First-principles data

Calculations on Tb2FeSi2 (space group C2/m, No. 12) with r2SCAN yield a volume of 19.6 Å³/atom. In experiments on Tb2FeSi2 (C2/m), the volume is 19.24 Å³/atom (diffraction).
Calculations on KAu4Sn2 (space group I4/mcm) with r2SCAN yield a volume of 23.7 Å³/atom. In experiments on KAu4Sn2 (I-4c2), the volume is 22.86 Å³/atom (diffraction).
Calculations on Pd16AuSe31 (space group P1, No. 1) with r2SCAN yield a bulk modulus of 53 GPa.
Calculations on the (001) surface of Ba2V2O5 (space group P4/mmm) with r2SCAN yield a surface energy of 0.77 J/m2.
With r2SCAN, we obtain for Y2In (space group P63/mmc, No. 194) a formation energy of -0.49 eV/atom.
Calculations on Ru2Pt3 (space group R-3m, No. 166) with r2SCAN yield a shear modulus of 106 GPa and a Young's modulus of 284 GPa.
Calculations on wolframite-type magnesium tungsten oxide with r2SCAN yield a density of 6.91 g/cm³, an energy above competing phases of -99 meV/atom and a cohesive energy of 6.15 eV/atom. When it is measured, the density is 6841 kg/m³.
Calculations on Sc5TaC4 (space group C2, No. 5) with r2SCAN yield a shear modulus of 99 GPa and a Young's modulus of 236 GPa.
Calculations on eulytine-type BGO with r²SCAN+rVV10 yield a shear modulus of 47 GPa and a Young's modulus of 113 GPa.
With r²SCAN+rVV10, we obtain for Tl3BiTe (space group P21/m, No. 11) a formation energy of -0.18 eV/atom.
With r2SCAN, we obtain for Y6Bi17TcO36 (space group P1) a density of 7.63 g/cm³ and a cohesive energy of 4.73 eV/atom.
Calculations on BaBiO2Cl (space group Cmcm) with r²SCAN+rVV10 yield a bulk modulus of 47 GPa.
With r²SCAN+rVV10, we obtain for AgIn5Te8 (space group P-42m, No. 111) a formation energy of -0.40 eV/atom. Experimentally, it has a formation enthalpy of -507.1 kJ/mol (powder, 298 K, solid-state EMF at 420-489 K).
Calculations on Ta2S3 (space group P21/m, No. 11) with r2SCAN yield a bulk modulus of 95 GPa.
With r²SCAN+rVV10, we obtain for In3BiTe (space group P3m1) a formation energy of -0.11 eV/atom.
With r2SCAN, we obtain for Y5Sb4Se (space group Immm) a formation energy of -1.54 eV/atom.
Calculations on CaFe4B4 (space group P42/n, No. 86) with r2SCAN yield a density of 5.35 g/cm³, an energy above competing phases of 37 meV/atom, a cohesive energy of 5.31 eV/atom and a states at Fermi level of 0.15 per eV per atom.
Calculations on Mg2HgZn2Se5 (space group Cm, No. 8) with r²SCAN+rVV10 yield a volume of 25.0 Å³/atom.
Calculations on SrIn2P2 (space group P63/mmc, No. 194) with r2SCAN yield a bulk modulus of 57 GPa.
Calculations on monoclinic yttrium(III) oxide (space group C2/m, No. 12) with HSE06 yield a calculated least direct gap of 5.84 eV, a density of 5.49 g/cm³ and an energy above competing phases of 48 meV/atom. In the lab, it shows a density of 5.43 g/cm³ (monoclinic). In the lab, Y2O3 (cubic, Ia-3) shows a band gap of 5.6 eV.
Calculations on RbMo3Te3 (space group P63/m, No. 176) with r²SCAN+rVV10 yield a density of 6.50 g/cm³, an energy above competing phases of -75 meV/atom and a cohesive energy of 4.35 eV/atom.
Calculations on α-tin(II) selenide with r²SCAN+rVV10 yield a shear modulus of 19 GPa and a Young's modulus of 48 GPa. Experimentally, SnSe (Pnma) has a shear modulus of 9.7 GPa (ultrasonic pulse echo) and a Young's modulus of 26.4 GPa (ultrasonic pulse echo).
With r²SCAN+rVV10, we obtain for Sc3SeS3 (space group I4132) an elongation of the equilibrium shape of 1, a flatness of the equilibrium shape of 1, a mean surface energy of the equilibrium shape of 0.739 J/m² and a formation energy of a 5 nm particle of -1.993 eV per atom.
With HSE06, we obtain for the neutral O vacancy in ilmenite-type zinc metagermanate (oxygen chemical potential at its upper limit) a formation energy of 4.77 eV.